DFT results

Experimentally, Mn2 Na2 O7 Si2 (P21/c) has a volume of 12.86 Å³/atom (diffraction). With r2SCAN+U, we obtain for monoclinic Mn2 Na2 O7 Si2 (P2_1/c) a volume of 12.8 Å³/atom.